{"formula": "KMgAuSe2", "sg": "P2/c", "case": "neutral Mg interstitial, 30-atom cell", "xc": "HSE06", "calculated largest E_g near the Fermi energy [eV]": 2.231, "calculated HOMO-LUMO gap [eV]": 2.231}
{"formula": "RbCrCl3", "sg": "P-1", "xc": "WC", "remark": "not the ground state", "maximum spin magnetic moment on a single atom [μ_B]": 3.828}
{"formula": "double perovskite NaLa2RuO6", "case": "strontium substitutional on lanthanum, substitution level 1/8", "xc": "PBEsol+DMFT", "remark": "not the ground state", "maximum long-time d-shell magnetic moment in the paramagnetic phase [μ_B]": 2.166, "instantaneous d-shell moment (maximum over sites) [μ_B]": 2.542}
{"formula": "YRh2GaSi", "sg": "P4/nmm", "case": "(100) face, t_film = 6.1 Å", "xc": "HISS", "electronic density of states near the Fermi level (within about 0.2 eV) [states/eV per atom]": 0.286}
{"formula": "MgCd2Se2Te", "sg": "P3m1", "xc": "PBEsol", "heat of formation [eV/atom]": -0.70}
{"formula": "Al", "sg": "I4/mmm", "case": "(110) surface, 22.0 Å film", "xc": "PBEsol", "remark": "doubtful", "electronic density of states near the Fermi level (within about 0.2 eV) [states/eV per atom]": 0.481}
{"formula": "La3CuAl3Si2", "sg": "P31m", "case": "gallium substitutional on silicon, substitution level 1/6", "xc": "SOGGA", "substitution energy [eV]": 0.38}
{"formula": "α-Si3N4", "sg": "P31c", "measured": "optical gap 5.6 eV (powder, diffuse reflectance edge)", "xc": "PBEsol", "calculated largest E_g near the Fermi energy [eV]": 4.552, "calculated HOMO-LUMO gap [eV]": 4.552}
{"formula": "Ba6O5F", "sg": "C2/m", "case": "chlorine substitutional on oxygen (site 3 of 3), substitution level 1/15", "xc": "PBEsol", "electronic density of states near the Fermi level (within about 0.4 eV) [states/eV per atom]": 0.214}
{"formula": "Mg3HfPd4", "sg": "I4/mmm", "case": "neutral carbon interstitial, 32-atom supercell, referenced to the pure elements", "xc": "PBEsol", "formation energy E_f [eV]": 2.02}
{"formula": "L12 TiIr3", "sg": "Pm-3m", "case": "gold substitutional on iridium, substitution level 1/24", "xc": "PBEsol", "electronic density of states near the Fermi level (within about 0.4 eV) [states/eV per atom]": 0.679}
{"formula": "MgAg2GeSe4", "sg": "I-4", "xc": "HSE06", "calculated E_g^dir [eV]": 1.470, "directionally averaged hole effective mass (harmonic mean) [mₑ]": 0.382}
{"formula": "NbSe2", "sg": "P63/mmc", "case": "Ru substituting for Nb (site 2 of 2), 1 in 16", "xc": "r2SCAN+D3(BJ)", "lattice parameter along the a axis [Å]": 3.453, "c lattice constant [Å]": 25.12, "average distance from the impurity site to the 6 nearest atoms [Å]": 2.536, "volume change per atom [%]": -0.513}
{"formula": "La2GaSb4", "sg": "P-4m2", "case": "neutral boron interstitial, 28-atom supercell", "xc": "PBEsol", "electronic density of states near the Fermi level (within about 0.4 eV) [states/eV per atom]": 0.389}
{"formula": "SrRh2Zn2", "sg": "I4/mmm", "case": "(100) face, t_film = 10.6 Å", "xc": "PBEsol+DMFT", "maximum long-time d-shell magnetic moment in the paramagnetic phase [μ_B]": 0.117, "instantaneous d-shell moment (maximum over sites) [μ_B]": 1.031, "quasiparticle mass renormalization": 1.161}
{"formula": "PtNi3", "sg": "R-3m", "xc": "r2SCAN+rVV10", "electronic density of states near the Fermi level (within about 0.4 eV) [states/eV per atom]": 1.133, "degree of spin polarisation around E_F [%]": -71.66, "maximum spin magnetic moment on a single atom [μ_B]": 0.886}